DFT results

compound; symmetry; case; functional; remark; result; observed
A15 Mo3Sn; -; -; HSE12s; -; D(E) averaged from about 0.4 eV below to about 0.4 eV above EF 0.462 states/eV per atom; -
Mn3AuN; Pm-3m; substitutional arsenic on the nitrogen site (As_N), 1 out of 8; PBEsol+DMFT; not the ground state; "max. long-lived d moment (PM state) 3.663 μ_B; instantaneous d-shell moment (maximum over sites) 3.808 μ_B"; -
BaAu2GaGe; P4/nmm; (100)-oriented surface, slab thickness = 4.6 Å; PET-OMat-S (machine-learned potential); -; γ_surf 0.53 J/m^2; -
Rb2ZrBr6; -; (111) thin film, thickness: approx. 12 Å, indexing: ordered cell, substitution: Cs for outermost Rb; PBEsol+SOC; -; VBM depth below vacuum 6.09 eV; -
NiRh2S4; I41/amd; As substituting for S, 1 in 16; r²SCAN+rVV10; -; D(E) averaged from about 0.4 eV below to about 0.4 eV above EF 0.552 states/eV per atom; -
Hf3Se4; C2/m; -; r2SCAN meta-GGA; -; D(E) averaged from about 0.2 eV below to about 0.2 eV above EF 0.452 states/eV per atom; -
LaPd2Al2; P4/nmm; substitutional silver on the palladium site (Ag_Pd) (4-fold site), 1 out of 16; mBEEF; doubtful: it includes the strain energy of another functional's geometry; substitutional energy 1.35 eV; -
RuIrNi2Al4; R-3m; substitutional copper on the iridium site (Cu_Ir), 1 out of 4; PET-MAD-S 1.6 (machine-learned potential); -; substitutional energy 1.42 eV; -
MgPdGa; Pnma; (100)-oriented surface, slab thickness = 11.6 Å; HSEsol; -; D(E) averaged from about 0.2 eV below to about 0.2 eV above EF 0.340 states/eV per atom; -
Ba3SrNb2O9; P-3m1; substitutional zirconium on the niobium site (Zr_Nb), 1 out of 4; r2SCAN meta-GGA; -; "net magnetic moment of the simulation cell (spin only) 1 μ_B; largest on-site spin moment 0.294 μ_B"; -
LaTiPt2Zn; I-4m2; -; vdW-DF3-opt2; -; D(E) averaged from about 0.2 eV below to about 0.2 eV above EF 1.094 states/eV per atom; -
HfTiB4; I-4m2; (100) surface, 4.8 Å film; DFT-LDA; -; WF 4.97 eV; -
Sr2Au3Ag; Cm; -; r²SCAN+SOC; -; D(E) averaged from about 0.4 eV below to about 0.4 eV above EF 0.323 states/eV per atom; -
Pt3Ge2Si2; C2/m; (001)-oriented surface, slab thickness = 14.9 Å; HSE06 hybrid DFT; -; computed band gap 0.00 eV; -
La5YIn6; Immm; (010)-oriented surface, slab thickness = 7.7 Å; DFT (PBEsol); -; γ_surf 1.10 J/m^2; -
dicalcium cuprate; Immm; -; r2SCAN meta-GGA; -; volume per atom 12.5 Å³/atom; volume 12.56 Å³/atom (diffraction)
BaV2F12; P1; sheet, 2 layers; HSE06+D3(BJ); -; VBM depth below vacuum 11.57 eV; -
PdNiSn4; P21/c; (010) surface, 10.4 Å film; r2SCAN meta-GGA; -; γ_surf 0.70 J/m^2; -
Al2BP2As; I-4m2; (100)-oriented surface, slab thickness = 3.6 Å; HSEsol; -; electron affinity (EA) 3.26 eV; -
CeCoGeH; P4/nmm; (101) surface, 10.4 Å film; DFT (PBEsol); -; γ_surf 1.41 J/m^2; -
MgSc3Zn; -; (010) thin film, ~10 Å thick ({001} of the parent tetragonal lattice), outermost Sc replaced by Lu; r2SCAN meta-GGA; -; WF 3.38 eV; -
MgLaAu4Zn2; R-3m; neutral La vacancy, 32-atom cell; DFT-LDA; -; D(E) averaged from about 0.4 eV below to about 0.4 eV above EF 0.410 states/eV per atom; -
Ca2GaGeAs; P21/m; (010)-oriented surface, slab thickness = 4.1 Å; TM; -; computed direct band gap 0.619 eV; -
ordered ReS0.5Se1.5; P-1; two-dimensional crystal, 2L; HISS; -; VBM depth below vacuum 6.03 eV; -
MgZn2N2; P-3m1; (11-20)-oriented surface, slab thickness = 6.6 Å; WC; -; γ_surf 1.77 J/m^2; -
Ag3Cu; P4/nmm; (100) surface, 8.5 Å film; HSE06 hybrid DFT; doubtful; D(E) averaged from about 0.2 eV below to about 0.2 eV above EF 0.313 states/eV per atom; -
SrCa4Au2; P21/m; (001)-oriented surface, slab thickness = 8.1 Å; HSE06 hybrid DFT; doubtful: it includes the strain energy of another functional's geometry; γ_surf 0.51 J/m^2; -
zinc-blende InAs; F-43m; Te substituting for In, 1 in 16; r2SCAN meta-GGA; -; "unit-cell parameter a 6.157 Å; average bond length at the dopant site (4 nearest neighbors) 2.819 Å; relative change in mean atomic volume 2.496 %"; -
Gd2NCl3; Pbcn; -; HSE06 hybrid DFT; -; "computed maximum gap around the Fermi energy 4.385 eV; computed energy gap between occupied and unoccupied states 4.385 eV; largest on-site spin moment 6.859 μ_B"; -
KCrSeTe; R3m; (11-20) surface, 3.9 Å film; r2SCAN meta-GGA; -; γ_surf 0.33 J/m^2; -
CdHgZnTe3; P3m1; -; r²SCAN+D3(BJ); doubtful: it includes the strain energy of another functional's geometry; E_form -0.38 eV atom⁻¹; -
Pd10Au2SbAs; I4/mmm; -; rMS-RPBEl; -; D(E) averaged from about 0.4 eV below to about 0.4 eV above EF 0.549 states/eV per atom; -